Simulation summary

Crystal	Space group	Theory	Result	measured
cubic boron arsenide	-	AFQMC on the volume (with the RPA's size correction)	AFQMC bulk modulus 147.4 GPa; volume from auxiliary-field quantum Monte Carlo 13.64 Å^3/atom; AFQMC volume correction -0.3 %	bulk modulus = 148 GPa (cubic), volume = 13.63 Å³/atom (diffraction)
pyrite-type SiN₂	-	AFQMC on the volume (with the RPA's size correction)	AFQMC bulk modulus 356.4 GPa; volume from auxiliary-field quantum Monte Carlo 7.29 Å^3/atom; AFQMC volume correction 0.0 %	bulk modulus = 354 GPa
antiperovskite Sr₃BiN	-	AFQMC on the volume (with the RPA's size correction)	AFQMC bulk modulus 47.1 GPa; volume from auxiliary-field quantum Monte Carlo 28.16 Å^3/atom; AFQMC volume correction -1.2 %	-
SrZn₂N₂	P3̄m1	AFQMC on the volume (with the RPA's size correction)	AFQMC bulk modulus 120.5 GPa; volume from auxiliary-field quantum Monte Carlo 13.50 Å^3/atom; AFQMC volume correction 0.6 %	-
Al₂Ge₂O₇	C2/c	AFQMC on the volume (with the RPA's size correction and r²SCAN's curve)	AFQMC bulk modulus 116 GPa; volume from auxiliary-field quantum Monte Carlo 11.48 Å^3/atom	volume = 11.39 Å³/atom (diffraction)
BaSrYSbO₆	F4̄3m	AFQMC on the volume (with the RPA's size correction)	AFQMC bulk modulus 144.4 GPa; volume from auxiliary-field quantum Monte Carlo 14.58 Å^3/atom; AFQMC volume correction -0.6 %	-
Mg2SiO4	P-3m1	AFQMC on the volume (with the RPA's size correction)	AFQMC bulk modulus 120.6 GPa; volume from auxiliary-field quantum Monte Carlo 10.49 Å^3/atom; AFQMC volume correction 0.7 %	Mg2SiO4 (Pnma): volume = 10.37 Å³/atom (298 K, diffraction); Mg2SiO4 (olivine, Pnma): bulk modulus = 129 GPa (single crystal, Brillouin scattering)
Sr₃PN	Pm3̄m	AFQMC on the volume (with the RPA's size correction)	AFQMC bulk modulus 55.4 GPa; volume from auxiliary-field quantum Monte Carlo 25.62 Å^3/atom; AFQMC volume correction 0.7 %	-